Compound, Symmetry, System, expt., Theory, Remark, Result
cassiterite (O2Sn), -, "Y_Sn center, q = -1, defect density 1×10²⁰ cm⁻³, without phonon-carrier scattering, orientational average", -, PBEsol (partly with r2SCAN force constants) + T-matrix and Boltzmann transport, the same calculation in r2SCAN missed its lab check on dopants that give free carriers; the defect's scattering is probably a little low, phonon thermal conductivity at 200 K 51.7 W/mK; phonon thermal conductivity at 400 K 24.2 W/mK; phonon thermal conductivity at 600 K 15.7 W/mK
cubic AsB, -, "Cr_B center, charge state +1, 2 unpaired electrons, free-carrier scattering neglected, defect concentration 1 × 10²⁰ cm⁻³", -, PBEsol (partly with r2SCAN force constants) + T-matrix and Boltzmann transport, "the same calculation in r2SCAN missed its lab check on dopants that give free carriers; leaves out scattering by the defect's spin or reorientation; from a small supercell, whose images affect the defect strongly", phonon thermal conductivity at 200 K 161 W/mK; phonon thermal conductivity at 400 K 105 W/mK; phonon thermal conductivity at 600 K 83.7 W/mK
corundum (Al2O3), -, "N_i center, q = -3, defect density 1×10²⁰ cm⁻³, without phonon-carrier scattering, orientational average", -, r2SCAN + T-matrix and Boltzmann transport, this method missed its lab check on dopants that give free carriers; the defect's scattering is probably a little low, phonon thermal conductivity at 200 K 47.3 W/mK; phonon thermal conductivity at 400 K 21.1 W/mK; phonon thermal conductivity at 600 K 14.6 W/mK
zinc-blende GeSi, F-43m, "Mg on Ge's site, ordered model, neutral, 2 unpaired electrons, 1e20 defects/cm³", -, r2SCAN + T-matrix and Boltzmann transport, "this method missed its lab check; leaves out scattering by the defect's spin or reorientation; the change in the bonds probably reaches beyond the atoms calculated; rough, as its electronic state depends on the k-points; the real, disordered material conducts heat much less well; sensitive to a small gap between the defect's levels", phonon thermal conductivity at 200 K 58.1 W/mK; phonon thermal conductivity at 400 K 35.7 W/mK; phonon thermal conductivity at 600 K 27.5 W/mK
wurtzite AlN, P63mc, "Ir on Al's site, charge +2, no free-carrier scattering, 1e20 defects/cm³, averaged over directions", -, PBEsol (partly with r2SCAN force constants) + T-matrix and Boltzmann transport, "the same calculation in r2SCAN missed its lab check on dopants that give free carriers; the defect's scattering is probably a little low; from a small supercell, whose images affect the defect strongly", phonon thermal conductivity at 200 K 108 W/mK; phonon thermal conductivity at 400 K 76.2 W/mK; phonon thermal conductivity at 600 K 58.5 W/mK
wurtzite GaN, -, "Cl_N center, q = +2, defect density 1×10²⁰ cm⁻³, without phonon-carrier scattering, orientational average", -, HSE06 (partly with r2SCAN force constants) + T-matrix and Boltzmann transport, the same calculation in r2SCAN missed its lab check on dopants that give free carriers; the defect's scattering is probably a little low, phonon thermal conductivity at 200 K 188 W/mK; phonon thermal conductivity at 400 K 94.4 W/mK; phonon thermal conductivity at 600 K 66.3 W/mK
wurtzite OZn, -, "Cd_Zn center, charge state 0, defect concentration 1×10²⁰ cm⁻³, orientational average", -, HSE06 (partly with r2SCAN force constants) + T-matrix and Boltzmann transport, the same calculation in r2SCAN missed its lab check, phonon thermal conductivity at 200 K 59.1 W/mK; phonon thermal conductivity at 400 K 28.4 W/mK; phonon thermal conductivity at 600 K 18.3 W/mK
cubic C, Fd-3m, "As_C center, charge state +1, free-carrier scattering neglected, defect concentration 1 × 10²⁰ cm⁻³", -, HSE06 (partly with r2SCAN force constants) + T-matrix and Boltzmann transport, "the same calculation in r2SCAN missed its lab check on dopants that give free carriers; from a small supercell, whose images affect the defect strongly", phonon thermal conductivity at 200 K 1030 W/mK; phonon thermal conductivity at 400 K 566 W/mK; phonon thermal conductivity at 600 K 491 W/mK
4H-CSi, P6_3mc, "B_C center, 4H polytype, quasicubic carbon site, -1 charge state, defect density 1 × 10²⁰ cm⁻³, without phonon-electron scattering, orientational average", -, HSE06 (partly with r2SCAN force constants) + T-matrix and Boltzmann transport, the same calculation in r2SCAN missed its lab check on dopants that give free carriers; the defect's scattering is probably a little low; the change in the bonds probably reaches beyond the atoms calculated, phonon thermal conductivity at 200 K 892 W/mK; phonon thermal conductivity at 400 K 279 W/mK; phonon thermal conductivity at 600 K 164 W/mK
zincblende InP, F-43m, "Au_In center, charge q = 0, 2S = 2, n_def = 1×10²⁰ cm⁻³", -, HSE06 (partly with r2SCAN force constants) + T-matrix and Boltzmann transport, "the same calculation in r2SCAN missed its lab check; leaves out scattering by the defect's spin or reorientation; from a small supercell, whose images affect the defect strongly", phonon thermal conductivity at 200 K 14.3 W/mK; phonon thermal conductivity at 400 K 10.3 W/mK; phonon thermal conductivity at 600 K 8.11 W/mK
α-Ge, -, "Pb_Ge center, defect conc. 1E20/cm³, charge 0", -, r2SCAN + T-matrix and Boltzmann transport, this method missed its lab check, phonon thermal conductivity at 200 K 49.8 W/mK; phonon thermal conductivity at 400 K 28.3 W/mK; phonon thermal conductivity at 600 K 19.9 W/mK
wurtzite BeO, P6_3mc, directionally averaged, thermal conductivity 370 W/(m K) (300 K), PBEsol (partly with r2SCAN force constants) + Boltzmann transport (3- and 4-phonon and isotope scattering), not checked against measurements, phonon thermal conductivity at 200 K 751 W/mK; phonon thermal conductivity at 300 K 371 W/mK; phonon thermal conductivity at 400 K 244 W/mK; phonon thermal conductivity at 600 K 141 W/mK
zincblende GaP, -, "Si_P center, charge state -1, free-carrier scattering neglected, defect concentration 1 × 10²⁰ cm⁻³", -, PBEsol (partly with r2SCAN force constants) + T-matrix and Boltzmann transport, the same calculation in r2SCAN missed its lab check on dopants that give free carriers; the defect's scattering is probably a little low, phonon thermal conductivity at 200 K 127 W/mK; phonon thermal conductivity at 400 K 56.9 W/mK; phonon thermal conductivity at 600 K 34.7 W/mK
ZB AsGa, -, "P_i center, charge state +1, free-carrier scattering neglected, defect concentration 1 × 10²⁰ cm⁻³", -, r2SCAN + T-matrix and Boltzmann transport, this method missed its lab check on dopants that give free carriers; the defect's scattering is probably a little low, phonon thermal conductivity at 200 K 22.3 W/mK; phonon thermal conductivity at 400 K 14.1 W/mK; phonon thermal conductivity at 600 K 10.4 W/mK
c-Si, -, "F_Si center, neutral charge state, 1 unpaired electron, off-site F, resembling a vacancy–interstitial pair, defect concentration 1 × 10²⁰ cm⁻³", -, PBEsol (partly with r2SCAN force constants) + T-matrix and Boltzmann transport, "the same calculation in r2SCAN missed its lab check; leaves out scattering by the defect's spin or reorientation; rough, as its spin state depends on the k-points; rough, as an atom is too loosely held to be harmonic", phonon thermal conductivity at 200 K 48.4 W/mK; phonon thermal conductivity at 400 K 30.3 W/mK; phonon thermal conductivity at 600 K 22.8 W/mK
alpha-Ga2O3, R-3c, "As on Ga's site, charge +2, no free-carrier scattering, 1e20 defects/cm³, averaged over directions", -, HSE06 (partly with r2SCAN force constants) + T-matrix and Boltzmann transport, the same calculation in r2SCAN missed its lab check on dopants that give free carriers; the defect's scattering is probably a little low, phonon thermal conductivity at 200 K 22.5 W/mK; phonon thermal conductivity at 400 K 10.1 W/mK; phonon thermal conductivity at 600 K 6.72 W/mK
AlSb, F-43m, "Si on Al's site, charge +1, no free-carrier scattering, 1e20 defects/cm³", -, HSE06 (partly with r2SCAN force constants) + T-matrix and Boltzmann transport, the same calculation in r2SCAN missed its lab check on dopants that give free carriers; the defect's scattering is probably a little low, phonon thermal conductivity at 200 K 75.4 W/mK; phonon thermal conductivity at 400 K 38.2 W/mK; phonon thermal conductivity at 600 K 24.4 W/mK
BN, F-43m, "Ti on B's site, charge +1, no free-carrier scattering, 1e20 defects/cm³", -, PBEsol (partly with r2SCAN force constants) + T-matrix and Boltzmann transport, "the same calculation in r2SCAN missed its lab check on dopants that give free carriers; the defect's scattering is probably a little low; from a small supercell, whose images affect the defect strongly", phonon thermal conductivity at 200 K 484 W/mK; phonon thermal conductivity at 400 K 297 W/mK; phonon thermal conductivity at 600 K 254 W/mK
rhombohedral zinc indium gallium oxide (ZnInGaO4), R3m, "Fe_Zn center, ordered host, defect charge +1, spin moment 5 μB per defect, carrier scattering of phonons omitted, defect density 1E20/cm³, direction-averaged", -, PBEsol (partly with r2SCAN force constants) + T-matrix and Boltzmann transport, "the same calculation in r2SCAN missed its lab check on dopants that give free carriers; the defect's scattering is probably a little low; leaves out scattering by the defect's spin or reorientation; the real, disordered material conducts heat much less well", phonon thermal conductivity at 200 K 38.3 W/mK; phonon thermal conductivity at 400 K 15.7 W/mK; phonon thermal conductivity at 600 K 9.81 W/mK
cubic magnesium oxide (MgO), Fm-3m, "Sr_Mg center, defect conc. 1E20/cm³, charge 0", -, r2SCAN + T-matrix and Boltzmann transport, this method missed its lab check, phonon thermal conductivity at 200 K 57.0 W/mK; phonon thermal conductivity at 400 K 30.2 W/mK; phonon thermal conductivity at 600 K 20.2 W/mK
zincblende AlAs, -, "Mg_i center, charge state +2, free-carrier scattering neglected, defect concentration 1 × 10²⁰ cm⁻³", -, PBEsol (partly with r2SCAN force constants) + T-matrix and Boltzmann transport, the same calculation in r2SCAN missed its lab check on dopants that give free carriers; the defect's scattering is probably a little low, phonon thermal conductivity at 200 K 62.5 W/mK; phonon thermal conductivity at 400 K 32.0 W/mK; phonon thermal conductivity at 600 K 21.4 W/mK
zinc-blende BP, F-43m, "interstitial C, charge +1, 1 unpaired electron, no free-carrier scattering, 1e20 defects/cm³", -, HSE06 (partly with r2SCAN force constants) + T-matrix and Boltzmann transport, "the same calculation in r2SCAN missed its lab check on dopants that give free carriers; leaves out scattering by the defect's spin or reorientation; from a small supercell, whose images affect the defect strongly", phonon thermal conductivity at 200 K 328 W/mK; phonon thermal conductivity at 400 K 153 W/mK; phonon thermal conductivity at 600 K 108 W/mK
monoclinic HfO2, -, "C_O center, C relaxed away from the three-coordinate oxygen site, resembling a vacancy–interstitial complex, +4 charge state, 1×10²⁰ defects per cm³, electron–phonon scattering not included, orientationally averaged", -, PBEsol (partly with r2SCAN force constants) + T-matrix and Boltzmann transport, the same calculation in r2SCAN missed its lab check on dopants that give free carriers; the defect's scattering is probably a little low; the host's anharmonic force constants fit less well than usual, phonon thermal conductivity at 200 K 12.2 W/mK; phonon thermal conductivity at 400 K 7.10 W/mK; phonon thermal conductivity at 600 K 5.21 W/mK
cubic AsIn, F-43m, "Si_In center, charge state +1, free-carrier scattering neglected, defect concentration 1 × 10²⁰ cm⁻³", -, PBEsol (partly with r2SCAN force constants) + T-matrix and Boltzmann transport, the same calculation in r2SCAN missed its lab check on dopants that give free carriers; the defect's scattering is probably a little low; the host's gap nearly or wholly closes in this functional, phonon thermal conductivity at 200 K 22.2 W/mK; phonon thermal conductivity at 400 K 11.0 W/mK; phonon thermal conductivity at 600 K 7.02 W/mK
bixbyite In2O3, Ia-3, "N on O's site, charge +3, 2 unpaired electrons, N relaxed off the site, no free-carrier scattering, 1e20 defects/cm³", -, r2SCAN + T-matrix and Boltzmann transport, "this method missed its lab check on dopants that give free carriers; the defect's scattering is probably a little low; leaves out scattering by the defect's spin or reorientation; rough, as an atom is too loosely held to be harmonic", phonon thermal conductivity at 200 K 11.7 W/mK; phonon thermal conductivity at 400 K 6.77 W/mK; phonon thermal conductivity at 600 K 5.00 W/mK
zincblende GaSb, -, "Sn_Ga center, charge state +1, free-carrier scattering neglected, defect concentration 1 × 10²⁰ cm⁻³", -, PBEsol (partly with r2SCAN force constants) + T-matrix and Boltzmann transport, the same calculation in r2SCAN missed its lab check on dopants that give free carriers; the defect's scattering is probably a little low; the host's gap nearly or wholly closes in this functional, phonon thermal conductivity at 200 K 35.3 W/mK; phonon thermal conductivity at 400 K 17.3 W/mK; phonon thermal conductivity at 600 K 10.7 W/mK